Calculated properties

TlCuCd2Sb2Se2S4 in I-4
functional: r2SCAN meta-GGA
net magnetic moment: 0.0 μB/atom

K7GeO4(PO4) in P21
functional: HSE06 hybrid DFT
formation energy: -1.9 eV/atom

Ti2AlC MAX phase in P63/mmc
functional: r2SCAN meta-GGA
phonon-limited resistivity at 300 K along the best direction: 8.37 μΩ cm
ratio of the highest to the lowest resistivity by direction: 3.95
phonon-limited resistivity at 77 K by Ziman's formula in r2SCAN: 0.66 μΩ cm
rise of the phonon-limited resistivity with temperature at 300 K in r2SCAN: 0.449 % per K
Drude lifetime of the electrons at 300 K in r2SCAN: 28.1 fs
plasma energy in r2SCAN: 3.95 eV

FeGeO3 in P2/m
functional: r²SCAN+U
volume: 14 Å³/atom
observed: FeGeO3 (C2/c): volume = 11.36 Å³/atom (diffraction)

CuGaO2 in R-3m, temperature: 300
functional: Boltzmann equation in PET-MAD, on a structure that the potential relaxed and DFT didn't
mean lattice thermal conductivity at 300 K by the Boltzmann equation in a learned potential: 23.76 W/(m K)
lattice thermal conductivity in its best direction at 300 K by the Boltzmann equation in a learned potential: 37.06 W/(m K)
lattice thermal conductivity in its worst direction at 300 K by the Boltzmann equation in a learned potential: 17.11 W/(m K)
ratio of the best direction's lattice thermal conductivity to the worst's at 300 K by the Boltzmann equation in a learned potential: 2.17
mean lattice thermal conductivity with one isotope of each element at 300 K by the Boltzmann equation in a learned potential: 24.25 W/(m K)
mean width of the phonons, as a share of their frequency, at 300 K by the Boltzmann equation in a learned potential: 2.40 %

SrTiO3 in R-3c, (10-14) surface
functional: r2SCAN meta-GGA
surface energy: 1.2 J/m2

InTeI in P3m1
functional: r²SCAN+rVV10
shear modulus: 9 GPa
Young's modulus: 24 GPa

K2AsP in P212121, temperature: 600, bands: hse06, carriers: electrons, doping: 19
functional: r²SCAN's bands fitted to HSE06's (with spin-orbit coupling)
band gap of the bands used, in HSE06 with spin-orbit coupling: 1.54 eV

Li8InGa7Te16 in P2
functional: r²SCAN+rVV10
bulk modulus: 31 GPa

YHfN2Cl in P3m1
functional: HSE06 hybrid DFT
computed band gap: 3.3 eV

NaTlGa2Te3 in C2/m
functional: an optimally tuned hybrid (PBE-based, with a spin-orbit correction)
computed excess of the least direct gap over the band gap, by the optimally tuned hybrid: 0.08 eV

In4SnBi4 in I4/m
functional: r²SCAN+rVV10
net magnetic moment: 0.0 μB/atom

Li13Cr3Mn2Si10HF10 in P4/mmm
functional: r2SCAN meta-GGA
density: 3.54 g/cm³
energy above competing phases: 43 meV/atom
cohesive energy: 4.17 eV/atom

Bi6TeO12 in R-3, temperature: 900, bands: hse06, carriers: electrons, doping: 19
functional: AMSET without the carriers' screening of phonons (r²SCAN's bands fitted to HSE06's, with spin-orbit coupling)
Seebeck coefficient with 10¹⁹ electrons per cm³ at 900 K by AMSET: -496 μV/K
peak power factor with electrons at 900 K by AMSET: 2.6 μW/(cm K²)
peak power factor with electrons at 900 K by AMSET along the best axis: 3.5 μW/(cm K²)
ratio of the best axis's peak power factor with electrons at 900 K by AMSET to the worst axis's at that doping: 1.7
peak figure of merit with electrons at 900 K for an assumed lattice: 0.22

NiP in Fm-3m
functional: r²SCAN, quasi-harmonic to first order
mean linear thermal expansion at 300 K by r2SCAN: 6.1 10⁻⁶/K
mean linear thermal expansion from 300 to 1000 K by r2SCAN: 7.3 10⁻⁶/K
mean Grüneisen parameter at 300 K by r2SCAN: 0.47
thermal pressure coefficient at 300 K by r2SCAN: 1.08 MPa/K

BTe in P-3m1
functional: HSE06+D3
net magnetic moment: 0.0 μB/atom

ZrSnO4 in Pmn21, temperature: 300, grain: 20
functional: Boltzmann equation in PET-MAD, on a structure that the potential relaxed and DFT didn't
share of the lattice thermal conductivity that is tunnelling between modes at 300 K by the Boltzmann equation in a learned potential: 3.37 %
share of the heat-carrying phonons' scattering that is by four-phonon collisions at 300 K by the Boltzmann equation in a learned potential: 3.7 %
free path beyond which half of the heat is carried at 300 K by the Boltzmann equation in a learned potential: 47.4 nm
lattice thermal conductivity along a at 300 K by the Boltzmann equation in a learned potential: 28.53 W/(m K)
lattice thermal conductivity along b at 300 K by the Boltzmann equation in a learned potential: 16.01 W/(m K)
lattice thermal conductivity along c at 300 K by the Boltzmann equation in a learned potential: 17.44 W/(m K)

TaRu2Cd in Fm-3m
functional: r²SCAN+rVV10
volume: 16 Å³/atom

Sn3Ge in Pmn21
functional: DFT (PBEsol)
bulk modulus: 46 GPa

NiWSe2Cl2 in P3m1, temperature: 300, mass of: Ni, mass: 140.0
functional: Boltzmann equation in r²SCAN+rVV10, with Ni's mass set to 140
remark: without scattering by spins
mean lattice thermal conductivity at 300 K by the Boltzmann equation in r2SCAN, with one element's mass changed: 18.97 W/(m K)
lattice thermal conductivity in its best direction at 300 K by the Boltzmann equation in r2SCAN, with one element's mass changed: 28.15 W/(m K)
lattice thermal conductivity in its worst direction at 300 K by the Boltzmann equation in r2SCAN, with one element's mass changed: 0.63 W/(m K)
ratio of the best direction's lattice thermal conductivity to the worst's at 300 K by the Boltzmann equation in r2SCAN, with one element's mass changed: 44.58
mean lattice thermal conductivity with one isotope of each element at 300 K by the Boltzmann equation in r2SCAN, with one element's mass changed: 20.11 W/(m K)
lattice thermal conductivity along a at 300 K by the Boltzmann equation in r2SCAN, with one element's mass changed: 28.15 W/(m K)

Zr2Ir2GeTe in P-4m2, gap: HSE06, wavelength: 365, period: 100, width: 30, height: 150
functional: Meep, on PBEsol with the gap of HSE06
wire-grid extinction ratio at 365 nm: 47.4 dB
wire-grid transmittance at 365 nm: 48 %

Al2CO in Pmc21
functional: r2SCAN meta-GGA
bulk modulus: 166 GPa

ZnInNS in P3m1
functional: HSE06 hybrid DFT
complexity factor of the electrons in HSE06: 0.9
electron mass in HSE06, in the lightest direction: 0.12 mₑ
electron mass in HSE06, in the heaviest direction: 0.13 mₑ
assured complexity factor of the electrons in HSE06: 0.9
assured density-of-states mass of the electrons in HSE06: 0.12 mₑ
least vertical distance from the electrons' band to the next, near its edge, in HSE06, up to 5 eV: 3.99 eV

Ba(IO3)2·H2O in C2/c
functional: DD-r²SCANH with spin-orbit coupling
excess of the least direct gap over the band gap by DD-r2SCANH: 0.08 eV

MgNi3O4 in Pm-3m
functional: HSE06 hybrid DFT
strongest infrared line in HSE06: 395 cm⁻¹
strength of the strongest infrared line in HSE06: 4201 km/mol per formula unit
strength per volume of all the infrared lines in HSE06: 62.63 km/mol per Å³
share of the strongest infrared line in the strength of all, in HSE06: 92 %
highest vibration at Γ, without the longitudinal shift, in HSE06: 507 cm⁻¹

BiCuO2 in C2/c
functional: r²SCAN+U
shear modulus: 14 GPa
Young's modulus: 36 GPa

Cu2ZnTiTe4 in I-42m
functional: HSE06+D3
formation energy: -0.3 eV/atom

BiAsO4 in I41/amd
functional: r2SCAN meta-GGA
bulk modulus: 122 GPa

Hf2TiGeO8 in I-42m
functional: r2SCAN meta-GGA
density: 8.14 g/cm³
cohesive energy: 6.77 eV/atom

In2Ga2GeSiAs3P in Cm, donors: 10, acceptors: 10, bias: 0.3
functional: HSE06 with spin-orbit coupling, on the junction's k-mesh
computed band gap of the junction's crystal, with spin-orbit coupling: 1.04 eV

CaGeP2S6 in P1
functional: r2SCAN meta-GGA
shear modulus: 5 GPa
Young's modulus: 12 GPa

As2S3 in Pnma, temperature: 600, bands: hse06, doping: 21
functional: Boltzmann transport at a constant relaxation time (r²SCAN's bands fitted to HSE06's, with spin-orbit coupling)
Seebeck coefficient with 10²¹ holes per cm³ at 600 K from the bands alone: 157 μV/K
conductivity mass with 10²¹ holes per cm³ at 600 K: 2.29 mₑ
complexity factor with 10²¹ holes per cm³ at 600 K: 1.7
peak power factor with holes at 600 K for 10 fs: 30.7 μW/(cm K²)
peak power factor with holes at 600 K for 10 fs along the best axis: 75.7 μW/(cm K²)
ratio of the best axis's peak power factor with holes at 600 K to the worst axis's at that doping: 15.0